Simulation summary

r2SCAN meta-GGA run on C40 TiSi2 [P6_222, No. 180] finished: theoretical band gap = 0.0 eV [experiment: TiSi2 (ε): band gap 0 eV (metallic, no gap)]
PBEsol+DMFT run on TiAl2 [P6_422, No. 181] finished: theoretical band gap = 0.0 eV
DFT-LDA run on HfO [P-62m, No. 189] finished: theoretical band gap = 0.0 eV
r2SCAN meta-GGA run on MnFe5CoGe [P2/m, No. 10], P2/m ordered phase, 29% dissimilar pairs finished: theoretical band gap = 0.0 eV
DD-r²SCANH run on SbAlO3 [R3m, No. 160] finished: theoretical band gap = 4.9 eV
M08-SO run on CdTiO3 [Pnma], -0.8% uniaxial strain along [001] finished: theoretical band gap = 7.1 eV [experiment: unstrained CdTiO3 (Pnma): band gap 2.8 eV (powder, diffuse reflectance)]
HSE06 hybrid DFT run on Cs3H2F [I4/mmm] finished: theoretical band gap = 3.6 eV
SCAN run on PbO [Pm-3m, No. 221] finished: theoretical band gap = 0.0 eV [experiment: PbO (tetragonal alpha-PbO (litharge), P4/nmm): band gap 1.8 eV (single crystal, reflectivity)]